First-principles data

Compound & Symmetry & System & Method & Remark & Result & measured \\
\hline
SnPbAu4P4 & Amm2 & - & GGA-PBE & - & a-axis lattice constant 11.32 Å; b lattice parameter 3.283 Å; length of lattice vector c 11.51 Å; crystal density 9.614 g cm⁻³; average nearest-neighbor distance 2.411 Å; shortest Pb–neighbor distance in the first coordination shell 2.924 Å & - \\
InCuCo & P3m1 & - & r²SCAN & - & net magnetization 0.58 μB/atom & - \\
marcasite FeS2 & - & (001) biaxial strain, ε∥ = +3%, ε⊥ = 0 & GW (G0W0@PBEsol) & doubtful: the step to a band edge, which was taken from another method's bands, may not hold here & calculated energy gap 0.53 eV & - \\
PbFCl-type LaOCl & - & (001) in-plane biaxial strain of +3% & AM05 & - & V/N 19.6 Å³/atom & unstrained LaOCl (P4/nmm): volume 19.46 Å³/atom (diffraction) \\
ordered Zr0.5Ti0.5Si0.5Ge0.5 & Pm & (001) in-plane biaxial strain of -0.75% & GGA-PBEsol & - & a-axis lattice constant 5.153 Å; b lattice parameter 3.718 Å; length of lattice vector c 6.842 Å; crystal density 6.076 g cm⁻³; average nearest-neighbor distance 2.564 Å; shortest Zr–neighbor distance in the first coordination shell 2.638 Å & - \\
TaSTe & F-43m & on the lattice of ReSTe & GGA-PBE & - & lowest zone-center optical phonon frequency (negative if imaginary) 71.88 cm⁻¹ & - \\
ordered AlAs0.5Sb0.5 & R3m & - & SevenNet-l3i5 (machine-learned potential) & - & bulk modulus B 56 GPa & - \\
PbSi2CGe2 & P3m1 & (0001) in-plane biaxial strain of -1.6% & rVV10 & - & a-axis lattice constant 3.224 Å; length of lattice vector c 12.79 Å; crystal density 6.068 g cm⁻³; average nearest-neighbor distance 2.298 Å; shortest Ge–neighbor distance in the first coordination shell 2.440 Å; first-shell Ge bond distance (max.) 2.578 Å & - \\
Ti3TaSi4 & Pmmm & (100) in-plane biaxial strain of +0.5% & GGA-PBE & - & V/N 15.1 Å³/atom & - \\
TiPbCu2O4 & I-4m2 & - & GGA-PBE & doubtful & N(E) within ~0.2 eV of EF 0.332 states/eV per atom & - \\
NbW2GeSi5 & I4mm & - & PET-MAD-S 1.6 (machine-learned potential) & - & elastic stiffness constant C44 178.6 GPa; Poisson's ratio νH in the Hill approximation 0.165; longitudinal acoustic velocity (polycrystalline average) 6.641 km/s; polycrystalline shear wave velocity 4.206 km/s; elastic-constant Debye temperature TD 572.2 K & - \\
Al4Ga4N7Sb & Cm & - & PET-OMat-S (machine-learned potential) & - & E_form -0.61 eV atom⁻¹ & - \\
ordered Sn0.25Si0.75O2 & C2/m & (100) in-plane biaxial strain of +1% & WC & - & calculated minimum direct band gap 3.207 eV & - \\
ordered SnSe1.5Te0.5 & P-3m1 & - & r2SCAN+D3(BJ) & - & E_form -0.35 eV atom⁻¹ & - \\
VScGe4 & F222 & - & PET-OMat-S (machine-learned potential) & - & V/N 16.6 Å³/atom & - \\
AlSc2YN4 & Fmmm & - & GGA-PBEsol & doubtful: the gap is so narrow that the bands may be inverted & effective mass of electrons 0.18 m_e & - \\
ordered Sn0.125Si0.875 & P-43m & (001) in-plane biaxial strain of -0.5% & LDA & without LO-TO splitting & highest Γ-point phonon frequency 489 cm⁻¹ & - \\
PdPtTa6 & P4/mmm & - & PET-OMat-S (machine-learned potential) & - & elastic stiffness constant C44 63.15 GPa & - \\
MgCo3O4 & P2/m & -2.4% uniaxial strain along [010] & rigid-ion Morse (force field) & doubtful & strain energy per atom 4.485 meV atom⁻¹; applied uniaxial stress (σ > 0 for tension) -6.366 GPa & - \\
ordered In0.2Ga0.6Al0.2As & C2 & C2 site ordering, fraction of unlike pairs = 40% & HSEsol & doubtful: it includes the strain energy of another functional's geometry & energy difference ΔE with respect to the Imm2 arrangement having 40% dissimilar-atom pairs -2.817 meV atom⁻¹ & - \\
CdCl2 & Fm-3m & - & PBE0@PBE & - & calculated energy gap 3.55 eV & CdCl2 (phase not stated): band gap 6.7 eV (35 K, approximate, onset of interband transition above exciton peak, reflectance) \\
PtSi & P213 & - & WC & - & V/N 14.8 Å³/atom & PtSi (Pnma): volume 14.79 Å³/atom (diffraction) \\
SnAlW2Ti4 & R-3m & - & vdW-DF-C09 & - & N(E) within ~0.2 eV of EF 0.481 states/eV per atom & - \\
NaCrO2 & R-3m & under 10 GPa & GGA-PBEsol & - & a-axis lattice constant 2.922 Å; length of lattice vector c 18.28 Å; crystal density 3.941 g cm⁻³; average nearest-neighbor distance 1.982 Å; average nearest-neighbor distance at the 2-coordinate Na site 2.054 Å & NaCrO2 (O3-type layered, R-3m) at ambient pressure: a = 2.972, c = 15.965 Å (300 K, hexagonal setting, synchrotron powder XRD) \\